Computed values

EuPd2P2 [No. 139] was studied in r²SCAN, where its B0 equals 121 GPa.
Within r²SCAN, LaZnPO [No. 129] is found to have a B0 of 80 GPa.
Be10B3C2 [No. 139] was studied in r²SCAN, where its B0 equals 168 GPa.
PbBiO2I [P4/mmm] was studied in r2SCAN+rVV10, where its B0 equals 53 GPa. As measured, PbBiO2I (tetragonal Sillen X, I4/mmm) has a bulk modulus of 43 GPa (powder, 300 K, high-pressure synchrotron XRD).
Within r²SCAN, CaGaGe [P63/mmc] is found to have a B0 of 55 GPa.
Zr4Ti3W5 [No. 38] was studied in GGA-PBE, where its B0 equals 162 GPa.
LaGd2Pt2 [No. 148] was studied in r²SCAN, where its B0 equals 78 GPa.
Within r²SCAN, CuCdO2 [No. 5] is found to have a B0 of 69 GPa.
YbLuGa4 [Pmma] was studied in r²SCAN, where its B0 equals 62 GPa.
Within r²SCAN, ilmenite-type MgMnO3 is found to have a B0 of 184 GPa.
Within r²SCAN, GdRu6P4 [P-6m2] is found to have a B0 of 247 GPa.
Gd2ScB6 [No. 191] was studied in GGA-PBE, where its B0 equals 162 GPa.
Ti3Ru2Os3Be2 [No. 166] was studied in r²SCAN, where its B0 equals 242 GPa.
Ti3PtB4 [Pmmm] was studied in GGA-PBE, where its B0 equals 233 GPa.
Within r²SCAN, Cr2ReOsB2 [No. 42] is found to have a B0 of 279 GPa.
EuPb3 [No. 221] was studied in r2SCAN+rVV10, where its B0 equals 47 GPa.